Simulation summary

Task: estimate the PBEsol result for a tetragonal Co3Mn(110) slab (P4/mmm, No. 123) (7.9 Å thick film).
Answer: electronic density of states near the Fermi level (within about 0.2 eV) 1.188 states/eV per atom, spin polarization near the Fermi level -34.88 % and largest atomic spin magnetic moment 3.441 μB

Task: estimate the PBE result for a monoclinic GaK3P2(110) slab (C2/c, No. 15) (7.3 Å thick film).
Answer: valence band maximum below the vacuum level 3.50 eV

Q: What does PBE give for a neutral interstitial O atom in L12 Pd3Ti (32-atom supercell, Ti-rich conditions) (remark: doubtful: it includes the strain energy of another functional's geometry)?
A: The ΔEf is 0.05 eV.

Task: estimate the MACE-MPA-0 (machine-learned potential) result for tetragonal ErNiRuSi2 (I-4m2, No. 119).
Answer: formation energy per atom -0.87 eV atom⁻¹

Q: What does optB88-vdW give for alpha-SSn?
A: The mean atomic volume is 26.7 Å3/atom.
In the lab, SSn (Pnma) shows a volume of 24.19 Å³/atom (diffraction).

Task: estimate the PET-OMAD-S (machine-learned potential) result for a monoclinic CuGaSSe(010) slab (Cc, No. 9) (3.9 Å thick film).
Answer: surface energy per unit area 0.36 J/m2

Q: What does PBEsol give for a (110)-oriented slab of InSb (thickness ≈ 11 Å, Bi substituted for the outermost Sb)?
A: The EA is 3.72 eV.

Q: What does HSE06@PBE give for an isolated sheet of monoclinic Br4Nb2S3Se (Cm, No. 8) (3L)?
A: The calculated Eg is 2.10 eV.